Simulation summary

formula  space group  case  theory  remark  result  measured
SiGe2N4  I-42d  -  MACE-MPA-0 (machine-learned potential)  -  energy of mixing ΔE_mix (reference states: Ge3N4 and Si3N4, both in space group I-43d) 4.952 meV/atom  -
SrAl2Si2  P-3m1  -  DFT (LDA)  -  density of electronic states g(E) within roughly 0.4 eV on either side of the Fermi level 0.158 states/eV per atom  -
(11-20)-oriented Ti2PBr surface  P-6m2  slab thickness = 5.1 Å  DFT (PBE)  -  work function Φ 4.31 eV  -
GaBi  P4/nmm  (100) surface, 4.7 Å film  MS2  doubtful: it includes the strain energy of another functional's geometry  surface energy σ 0.50 J m-2  -
(110)-oriented B1 sodium hydride surface  -  slab thickness = 5.1 Å  revPBE+D3  -  electron affinity (EA) 1.82 eV  -
(11-20)-oriented InGaPSb surface  R3m  slab thickness = 6.4 Å  DFT (PBE)  -  electron affinity (EA) 4.65 eV  -
La2Sb  I4/mmm  (100) surface, 9.3 Å film  revPBE  -  calculated band gap 0.00 eV  bulk La2Sb (I4/mmm): band gap = 0 eV (a metal, no gap)
ordered Al0.25In0.75N  P-43m  -  DFT (PBEsol)  -  bulk modulus B_0 152 GPa  -
TiCrCN  R3m  (11-20) surface, 7.4 Å film  MACE-MPA-0 (machine-learned potential)  not the ground state  surface energy σ 2.25 J m-2  -
ditantalum pentoxide  Cmmm  -  RPBE  -  volume per atom 14.3 A^3/atom  Ta2O5 (Pmmm): volume = 12.73 Å³/atom (diffraction)
(10-10)-oriented MgCaO2 surface  R-3m  slab thickness = 4.6 Å  DFT (PBE)  -  ionization potential (IP) 3.05 eV  -
defect stannite zinc gallium sulfide  -  -  DFT (r2SCAN)  -  volume per atom 20.7 A^3/atom  -